Simulation summary

| Crystal | Space group | System | Method | Remark | Mean atomic volume [Å^3/atom] | experiment |
|---|---|---|---|---|---|---|
| K4O5Sb2 | Amm2, no. 38 | -1.2% strain applied along the [001] axis | PET-OMat-S (machine-learned potential) | - | 21.6 | - |
| NbS3SeW | C2/m, no. 12 | - | GFN1-xTB (tight binding) | doubtful: the cells may differ in a second way, such as a distortion that only some of them made, so their differences needn't come from the stated change | 17.0 | - |
| ScNbC2 | R-3m | - | PBEsol | - | 11.5 | - |
| Cd3F2Br2Cl2 | Fmmm | - | LDA | - | 26.7 | - |
| BiFe3GaY | P-6m2, no. 187 | -1.5% strain applied along the [1-100] axis | PBEsol | - | 16.9 | - |
| AsGa2N | P3m1, no. 156 | +1.2% (0001) biaxial strain | PBEsol | - | 16.9 | - |
| Co3Ni2Si10 | C2/m, no. 12 | -1.5% strain applied along the [010] axis | PBE | - | 12.9 | - |
| Hf3O8Sn | P-4m2, no. 115 | - | PET-OMat-S (machine-learned potential) | - | 11.5 | - |
| SSb2SeTe | R3m, no. 160 | - | PET-MAD-S 1.6+D3(BJ) (machine-learned potential) | - | 27.9 | - |
| Cd5SSe2Te2 | Imm2, no. 44 | - | revPBE | - | 25.4 | - |
| plattnerite (O2Pb) | - | -1% strain applied along the [001] axis | PW91 | - | 15.3 | unstrained O2Pb (P42/mnm): volume 13.88 Å³/atom (diffraction) |
| Al7As8Ga | P-4m2, no. 115 | +1% (001) biaxial strain | r²SCAN | - | 23.1 | - |